Simulation summary

formula, symmetry, system, method, remark, result, measured
MgCdZn2S3Se, #8, -, optB88-vdW, -, theoretical electronic band gap 1.78 eV, -
alpha-Pt2Si, -, biaxially strained by +1.2% in the (100) plane, DFT-HSE06, -, mean density of states in a window of roughly ±0.2 eV centred on EF 0.202 states/eV per atom; average electron speed at the Fermi level 12.86 10⁵ m/s; elastic strain energy 4.238 meV per atom; mean in-plane normal stress in the tension-positive convention 3.137 GPa, -
LuTiNO2, #24, -, DFT-r2SCAN, -, volume per atom 11.2 Å3/atom, -
Cs4Cu4TeSe3, #8, -, DFT-r2SCAN, -, heat of formation -0.82 eV atom⁻¹, -
Hf4Nb4InSn, #65, -, DFT-PBEsol, -, bulk modulus 135 GPa, -
BaSrFe4P2As2, #38, -, DFT-PBEsol, -, mean density of states in a window of roughly ±0.4 eV centred on EF 0.695 states/eV per atom; arithmetic mean of the Voigt and Reuss shear moduli 54.24 GPa; Young's modulus E in the Hill approximation 136.2 GPa; maximum phonon frequency at Γ (simulation cell) 421.6 cm⁻¹; mixing energy relative to SrFe2PAs and BaFe2PAs in the I4mm structure 10.75 meV per atom; ν_VRH 0.255, -
MgTaCu2, #123, -, DFT-PBEsol, -, elastic Debye temperature θD 313.7 K, -
Sn2SeS3, R-3m, -1.2% biaxial strain in the (0001) plane, DFT-HSE06, -, theoretical lowest direct band-gap energy E_dir 1.598 eV, -
BaMg2SbBi, #156, -, DFT-PBEsol, -, lowest optical phonon frequency at Γ (imaginary shown as negative) 59.34 cm⁻¹, -
Ti2Pt2AlSb, I-42d, -, DFT (LDA), -, volume per atom 18.3 Å3/atom, -
LaPdGe2Si, I4mm, -, DFT-HSE06, -, theoretical electronic band gap 0.00 eV, -
Sc2HfPd, #123, at the lattice parameters of Sc2HfCu, DFT-r2SCAN, -, average nearest-neighbor distance ⟨dNN⟩ 2.912 Å; average distance from the Pd site to its 12 nearest neighbors 2.940 Å, -
BeInAlSe4, #82, -, DFT-PBEsol, -, volume per atom 23.3 Å3/atom, -
La2Pd2SiAs, #187, -, DFT-PBEsol, -, mean density of states in a window of roughly ±0.2 eV centred on EF 0.570 states/eV per atom; arithmetic mean of the Voigt and Reuss shear moduli 36.25 GPa; Young's modulus E in the Hill approximation 97.12 GPa; second-order elastic constant C11 173.6 GPa; second-order elastic constant C12 106.8 GPa; second-order elastic constant C13 68.61 GPa, -
TiTaAu, #129, -, DFT-r2SCAN, -, intrinsic resistivity at 300 K 30.3 μΩ·cm, -
BaSrCa2Au4Ag4, C2/m, -, vdW-DF-cx, -, mean density of states in a window of roughly ±0.4 eV centred on EF 0.351 states/eV per atom, -
AlSb, #194, -, DFT (LDA), without LO-TO splitting, ω_max(Γ) 275 cm⁻¹, AlSb (F-43m): highest zone-centre phonon = 319 cm⁻¹ (infrared reststrahlen reflectivity)
BaSnS3, #167, -, PET-OMat-S (machine-learned potential), -, volume per atom 26.1 Å3/atom, -
KBaSb, #129, -, DFT-HSE06, -, volume per atom 49.9 Å3/atom, -
Ta5Pd2, #139, biaxially strained by +1.6% in the (001) plane, OFR2, -, volume per atom 17.1 Å3/atom, -
V2BC, Amm2, -, DFT-PBEsol, -, heat of formation -0.63 eV atom⁻¹, -
CsSeO4, #2, -, MACE-MPA-0 (machine-learned potential), -, bulk modulus 11 GPa, -
VAuAl, #194, -, r2SCAN+SOC, not the ground state, theoretical electronic band gap 0.00 eV, -
ZrSnPtS6, #156, sheared by +1.5% between the [1-100] and [0001] axes, rVV10, -, lowest optical phonon frequency at Γ (imaginary shown as negative) 23.95 cm⁻¹, -